As measured, unstrained ZrO2 (Pca21) has a volume of 11.28 Å³/atom (diffraction). DFT-PBEsol gives ferroelectric orthorhombic zirconia (-0.5% biaxial strain in the (010) plane) a volume of 11 Å³ per atom.
DFT-PBEsol gives Ba4N2HI (space group R-3m) (+2.25% uniaxial strain along [0001]) an energy relative to the unstrained cell of 2.218 meV/atom and a uniaxial stress, positive in tension of 1.200 GPa.
DFT-HSE06 gives Zn3Al2Se6 (space group R3) a calculated band gap of 2.8 eV.
DFT-HSE06 gives MgGe2O5 (space group Cmcm, No. 63) a calculated smallest direct gap of 4.497 eV.
MS-B86bl gives Zn3Se2Te (space group P3m1, No. 156) a calculated band gap of 0.7 eV.
DFT-PBEsol gives HgNi4Sb (space group C2/m, No. 12) an elastic Debye temperature of 223.8 K.
DFT-r2SCAN predicts that PdCaF6 (space group Fm-3m, No. 225) (+3% biaxial strain in the (111) plane, other dimensions held) has a static dielectric constant of 5.
DFT-PBEsol predicts that Ga2Ca2O5 (space group Fmmm, No. 69) has a bulk modulus of 130 GPa.
DFT-PBEsol gives Ga4InMgO8 (space group F-43m, No. 216) a density of states within about 0.4 eV of the Fermi level of 0.091 states/eV per atom.
DFT-r2SCAN predicts that FeInCaF6 (space group P312, No. 149) has a magnetic moment of 0.6 μB per atom.
DFT-r2SCAN gives BiTlMgCl6 (space group P312, No. 149) (-2.4% biaxial strain in the (11-20) plane) a strain normal to the (11-20) plane of 2.541 %.
GW (G0W0 from HSE06) gives Cd2SSe (space group P-4m2) a calculated smallest direct gap of 2.003 eV.
DFT-r2SCAN predicts that thortveitite-type indium disilicate (-1% uniaxial strain along [001]) has an energy relative to the unstrained cell of 0.574 meV/atom and a uniaxial stress, positive in tension of -1.524 GPa.
DFT-HSE06 gives CsNa2Bi (space group R-3m) a density of 3.902 g/cm³, a mean distance to the nearest neighbour of 3.358 Å, a lattice constant a of 5.459 Å, a lattice constant c of 19.19 Å and a mean distance from the Bi site to its 6 nearest neighbours of 3.210 Å.
SCAN+rVV10 gives Rb2BaSrSb2 (space group P-4m2) a hole mass (harmonic mean over directions) of 1.124 m_e.
DFT-PBEsol gives CuAl4Si (space group R-3m) a phonon-limited resistivity at 300 K of 13 μΩ cm.